DFT results

| Compound | Space group | System | Theory | Remark | Volume [Å³ per atom] | experiment |
|---|---|---|---|---|---|---|
| K4Ag3AuZr2S8 | C2 | +1.6% uniaxial strain along [001] | GGA-PBEsol | - | 25.4 | - |
| 4H-Ge | - | - | optB88-vdW | - | 24.3 | Ge (Fd-3m): volume = 22.64 Å³/atom (298 K, diffraction) |
| Ba3Mn2FeO9 | P3m1 | - | MACE-MPA-0 (machine-learned potential) | doubtful | 13.0 | - |
| SrCaPd2Al4Si2 | C2 | -1.2% biaxial strain in the (100) plane | HSE | - | 18.8 | - |
| CsBe4As3 | P4/mmm | - | r²SCAN | - | 18.9 | - |
| Ir2Pt7 | P-31m | - | HISS | - | 14.7 | - |
| trigonal GaAlAsSb | P3m1, #156 | - | r²SCAN | - | 26.1 | - |
| L12 HfPt3 | Pm-3m, #221 | - | r²SCAN | - | 16.0 | HfPt3 (P63/mmc): volume = 15.83 Å³/atom (diffraction) |
| tetragonal Ta2Rh2In | I4/mmm, #139 | - | HSE12s | - | 16.7 | - |
| trigonal Cu2Ag7 | P-31m, #162 | at 12 GPa | EAM (force field) | - | 14.8 | - |
| tetragonal BaSr2ZnSb2O | I4mm, #107 | - | GGA-PBEsol | - | 30.7 | - |
| hexagonal Pd2Ge | P63/mmc, #194 | - | GGA-PBEsol | - | 14.6 | - |
| orthorhombic Ti6MnCo | Cmmm, #65 | - | r²SCAN | - | 15.0 | - |
| tetragonal Ni9Al2Si | P4/mmm, #123 | at 1.5 GPa | GGA-PBEsol | - | 10.6 | - |
| trigonal Ru2Pt7 | P-31m, #162 | - | GGA-PBEsol | - | 14.6 | - |
| D03 Mn3Ga | Fm-3m | at 4 GPa | GGA-PBEsol | - | 11.2 | - |
| Ag3CuSe2 | R32 | -1% biaxial strain in the (11-20) plane | PET-OMAD-S (machine-learned potential) | - | 20.1 | - |
| tetragonal CaLaIr4As4 | P4/mmm, #123 | ε_biax = +4.5% in the (001) plane | r²SCAN | - | 19.9 | - |
| orthorhombic Sn2HgSeTe2 | Imm2, #44 | - | r²SCAN+SOC | - | 29.4 | - |
| PbS2 | I4/mcm | - | DFT-LDA | - | 22.6 | - |
| hexagonal NaLiB2C2 | P-6m2, #187 | +3% axial strain in the [0001] direction | CHGNet 0.3.0 (machine-learned potential) | - | 9.0 | - |
| cubic WRhCoCu | F-43m, #216 | - | DFT-LDA | - | 12.4 | - |
| monoclinic MgMn2HgSTe3 | Pm, #6 | - | r²SCAN | not the ground state | 30.7 | - |
| RbTaO3 | Pm-3m | - | HSE | - | 13.1 | RbTaO3 (C2/m): volume = 16.53 Å³/atom (diffraction) |